## L10 FePt (P4/mmm), at 6 GPa
PBEsol results
magnetization M: 1.58 μ_B/atom
measured: FePt (P4/mmm) at ambient pressure: net moment 1.7 μB/atom

## rhombohedral BiFeO3 (R3c), +2% biaxial strain in the (10-10) plane, other dimensions held
r2SCAN results
magnetization M: 0.00 μ_B/atom
measured: BiFeO3 (perovskite): saturation moment per atom 0.01 μB (in a saturating field, 5 K, weak ferromagnetism of canted antiferromagnet, epitaxial film, SQUID magnetometry)

## ZnMnHg₂S₂Se₂ (P1)
r2SCAN results
magnetization M: 0.00 μ_B/atom

## Sc2TiMnAu8 (I4/mmm)
optB86b-vdW+SOC results
magnetization M: 0.36 μ_B/atom

## V6WO12 (R-3), on the lattice of In6WO12
LDA results
magnetization M: 0.63 μ_B/atom

## OsKF₆ (R3̄)
vdW-DF-cx results
magnetization M: 0.38 μ_B/atom

## ZnNi5V4O16 (C2/m)
PBEsol results
magnetization M: 0.38 μ_B/atom

## Pt₅Mn (Cmmm), -2% biaxial strain in the (010) plane
HSE06 results
magnetization M: 0.98 μ_B/atom

## Ir₅Co₃Nb₄ (P2/m)
optB88-vdW results
magnetization M: 0.09 μ_B/atom

## VCdAg₂Te₄ (I4̄2m)
N12 results
magnetization M: 0.12 μ_B/atom

## SmKSe₂ (R3̄m)
PBEsol+U results
magnetization M: 1.27 μ_B/atom

## Ti6Al2C (Fm-3m)
LDA results
magnetization M: 0.00 μ_B/atom

## NiRu3Co4 (C222)
r2SCAN results
magnetization M: 1.23 μ_B/atom

## AuAgTi (I4mm)
HSE06 results
magnetization M: 0.30 μ_B/atom

## HfV3Ru4 (P4/mmm)
HSE06 results
magnetization M: 0.38 μ_B/atom

## CrIr3 (Pm-3m), -1.5% biaxial strain in the (110) plane
LDA (VWN) results
magnetization M: 0.28 μ_B/atom